According to HSE06, the point defect B_Si in Cu₂ZnSiSe₂Te₂ (C2, monoclinic) (1 in 4) (remark: doubtful: it includes the strain energy of another functional's geometry) has a substitution energy of 1.63 eV.
According to PBEsol, the point defect Cuᵢ[0] in Au₈CuIn₂ (Immm, orthorhombic) (33-atom cell) has a DOS near EF (about ±0.4 eV) of 0.316 states/eV per atom.
At the TM level, TiNbWAl₉ (Cm, monoclinic) shows a DOS near EF (about ±0.4 eV) of 0.262 states/eV per atom.
At the r2SCAN level, ScIn5Sb2Te4 (P1) shows an average volume per atom of 29.5 A^3/atom.
According to PET-OMat-S (machine-learned potential), U₃Ga₅ (Cmmm, orthorhombic) has a formation energy per atom of -0.17 eV/atom.
According to AM05, the point defect Re_W in WAl₅ (P6₃22, hexagonal) (1 in 6) (remark: doubtful: it includes the strain energy of another functional's geometry) has a substitution energy of -0.27 eV.
At the r2SCAN level, the point defect Co_Ir[0] in Ir₄Co (C2/m, monoclinic) (30-atom cell) shows an average outward breathing displacement of the defect's nearest neighbours of -0.021 Å and a largest atomic shift in the host crystal of 0.044 Å.
According to r2SCAN, Lu₂Ge₂O₇ (C2/m, monoclinic) has an average volume per atom of 13.7 A^3/atom. In experiments on Lu2Ge2O7 (P41212), the volume is 12.43 Å³/atom (diffraction).
According to HSE06, the ScPd₄Au₃(100) surface (I4/mmm, tetragonal) (6.1 Å film) has a work function φ of 4.61 eV.
According to PBEsol, a (110) slab of Ag₃Al₇ (about 12 Å thick ({551} on the underlying cubic axes)) has a cell length a of 5.583 Å, a cell length b of 10.23 Å, a mean nearest-neighbor separation of 2.727 Å and a thickness between the outermost atoms of 10.60 Å.
According to HSE06, the point defect Zn_Ge (site 1 of 2) in HfCo₄Ge₆ (I4̄2m, tetragonal) (1 in 18) has a DOS near EF (about ±0.4 eV) of 0.347 states/eV per atom.
According to PET-MAD-S 1.6 (machine-learned potential), Bi substituting for Se (site 3 of 7) in TiMo3Se7Te (P1) (1 in 14) (remark: doubtful: it includes the strain energy of another functional's geometry) has a substitution energy of 1.73 eV.
According to HSE06, C substituting for B in LuFe4B (P6/mmm) (1 in 6) has a net magnetic moment of the simulation cell (spin only) of 55.55 μB and a max. atomic spin moment ms of 2.958 μB.
At the LDA+U level, a two-dimensional structure of Mn₂GeI₆ (P3̄1m, trigonal) (2 layers) (remark: not the ground state) shows a max. atomic spin moment ms of 4.541 μB.
According to LDA, Y3Ag2PdSi2Ge (Amm2) (remark: doubtful: it includes the strain energy of another functional's geometry) has an E_mix (ref. Y₃Ag₃Si₂Ge and Y₃Pd₃Si₂Ge, both P6̄2m) of 3.602 meV per atom.
According to r2SCAN, the Pt₃Pd₂Zn₄(112̄0) surface (P3̄m1, trigonal) (8.5 Å film) has a DOS near EF (about ±0.2 eV) of 0.313 states/eV per atom.
At the optB88-vdW level, the TaVB₄(112̄0) surface (P6/mmm, hexagonal) (4.6 Å film) shows a work function φ of 5.51 eV.
At the r2SCAN level, the TiTaSb(001) surface (I4/mmm, tetragonal) (21.4 Å film) shows a surface energy per unit area of 0.83 J/m2.
At the OFR2 level, CuAgHPS₄ (P1, triclinic) shows an average volume per atom of 17.8 A^3/atom.
At the PBEsol level, Ge₃Si (P2₁/m, monoclinic) shows a calculated E_gap (HOMO-LUMO) of 0.000 eV.
According to HSE06, CaPt4Ag (F-43m) (remark: doubtful) has a DOS near EF (about ±0.4 eV) of 0.344 states/eV per atom.
At the BLYP+D3 level, a two-dimensional structure of AlPS₄ (C2/m, monoclinic) (1 layer) shows an E_vac − E_CBM of 3.33 eV.
At the LDA level, TiNiSi-type MnNiGe (remark: doubtful: it includes the strain energy of another functional's geometry) shows a formation energy per atom of -0.21 eV/atom.
According to MVS, a two-dimensional structure of CdBr₂ (R3̄m, rhombohedral) (2 layers) has a valence band maximum below the vacuum level of 7.98 eV.